Calculated properties

As5 Ga1 In4 in No. 44, constrained to the In₄GaP₅ lattice / DFT (LDA) / calculated smallest direct gap 0.219 eV; vs experimental value: Ga0.2In0.8As (alloy, F-43m): band gap 0.51 eV (film, 300 K, direct; epitaxial single crystal on (100) GaAs, n = 1e17-1e18 cm-3, electroreflectance)
Al4 As3 Sb1 in No. 8, biaxially strained by +0.5% in the (010) plane / HSE06@PBE / calculated band gap 1.6 eV
Ga1 N2 O1 P1 in No. 8, biaxially strained by -3% in the (001) plane / SevenNet-0 (machine-learned potential) / volume 12 Å³/atom
Cd1 Hg1 S4 Zn2 in No. 156, biaxially strained by +2% in the (10-10) plane / DFT-r2SCAN / lowest optical phonon at the zone centre (negative if imaginary) 29.80 cm⁻¹
defect chalcopyrite CdGa2Se4 in I-4 / DFT-PBEsol / volume 25 Å³/atom; vs experimental value: volume 25.28 Å³/atom (diffraction)
GeSe, sheet, on the lattice of GeS / HSE06@PBE / electron affinity 3.2 eV
Al2 Nb1 O8 Ta1 in No. 8, -4.5% [010] uniaxial strain, lateral dimensions fixed / DFT-PBEsol / energy relative to the unstrained cell 30.05 meV/atom / uniaxial stress, positive in tension -18.31 GPa
F1 Hg1 Mg1 N1 in No. 156 / DFT-PBE / calculated band gap 0.0 eV
Ni4GeSi3 in Pm, at 4 GPa / PET-OMat-S (machine-learned potential) / volume 12 Å³/atom
Al2 In1 N5 Sc2 in No. 71, [100] axis strained uniaxially by +1.5% / DFT-PBEsol / volume 11 Å³/atom
Br8 Cs4 Fe1 Li1 in No. 123, biaxially strained by +3% in the (001) plane / DFT-PBEsol / strain normal to the (001) plane -2.458 %
Cd1 P2 Sn1 in No. 156 / PBE+D3(BJ) / density of states within about 0.2 eV of the Fermi level 0.139 states/eV per atom
Cd1 Hg1 S5 Zn3 in No. 160, +1.6% equibiaxial strain in (0001), other strain components zero / Stillinger-Weber (force field) / energy relative to the unstrained cell 6.794 meV/atom / mean in-plane stress, positive in tension 3.046 GPa
K2MgF4 in I4/mmm / DFT-PBEsol / formation energy -3.2 eV/atom
Cd8 S7 Se1 in No. 156, [1-100] axis strained uniaxially by +4.5% / PET-OMAD-S (machine-learned potential) / volume 25 Å³/atom
C2 Rh6 Sc1 Se2 in No. 6, +3% equibiaxial strain in (010), other strain components zero / DFT-PBE / calculated band gap 0.0 eV
Co4 Eu7 Ga12 In1 in No. 83 / PBE+U / formation energy -0.3 eV/atom
Pd2GeSi2 in I4/mmm, on the lattice of Ni2GeSi2 / DFT-PBEsol / mean distance to the nearest neighbour 2.358 Å / mean distance from the Pd site to its 4 nearest neighbours 2.333 Å
Hf2 O8 Si1 Ti1 in No. 35, biaxially strained by +1% in the (100) plane / DFT-PBE / longest distance from Si to its first shell of neighbours 1.948 Å / strain normal to the (100) plane -0.331 %
In4 S1 Se1 Te2 in No. 42 / DFT-PBEsol / volume 28 Å³/atom
Co1 Mo1 Si1 in No. 216, biaxially strained by -3% in the (001) plane / DFT-r2SCAN / net magnetic moment 0.3 μB/atom
Pt1 Te4 V1 in No. 10 / rev-vdW-DF2 / net magnetic moment 0.3 μB/atom
Nb1 O10 Ta3 in No. 6, [100], [001] shear strain component = +4.5% / DFT-PBE / energy relative to the unstrained cell 5.033 meV/atom / shear stress 2.517 GPa
C4 Cr1 Ta1 V2 in No. 12 / DFT-PBE (remark: doubtful: it includes the strain energy of another functional's geometry) / formation energy -0.4 eV/atom
P1 W1 in No. 187, +2% [11-20] uniaxial strain, lateral dimensions fixed / DFT-PBE / density of states within about 0.2 eV of the Fermi level 0.426 states/eV per atom / mean Fermi velocity 6.248 10⁵ m/s / energy relative to the unstrained cell 6.222 meV/atom / uniaxial stress, positive in tension 6.777 GPa
Ir1 Ni2 Pt1 Si4 in No. 6 / MACE-MPA-0 (machine-learned potential) / bulk modulus 179 GPa
Hf1 O3 Sr1 in No. 38, pressurized to 10 GPa / HSEsol / calculated band gap 5.3 eV; vs experimental value: Hf1 O3 Sr1 (cubic perovskite, Pm-3m) at ambient pressure: band gap 6.1 eV
Al2 Fe1 La3 O9 in No. 123, [001] axis strained uniaxially by +1.5% / CHGNet 0.3.0 (machine-learned potential) / volume 12 Å³/atom
cubic spinel CdIn₂O₄ / PET-MAD-S 1.6 (machine-learned potential) / shear modulus (Hill average) 43.44 GPa / Young's modulus (Hill average) 118.5 GPa / elastic constant C11 179.5 GPa / elastic constant C12 127.2 GPa / elastic constant C44 61.04 GPa / Poisson's ratio (Hill average) 0.363
Mg1 O3 Zn2 in No. 156 / DFT-PBE / calculated band gap 1.3 eV; vs experimental value: Mg1 O3 Zn2 (alloy, P63mc): band gap 3.99 eV (film, optical transmission)
SnGe3Se4 in Pm, -3% biaxial strain in the (001) plane / DFT (LDA) / calculated band gap 0.0 eV
N5 Ti2 Zr3 in No. 12 / DFT-r2SCAN / lattice constant a 10.48 Å / lattice constant b 3.159 Å / lattice constant c 7.740 Å / density 6.545 g/cm³ / mean distance to the nearest neighbour 2.175 Å / β of the conventional cell 119.6 °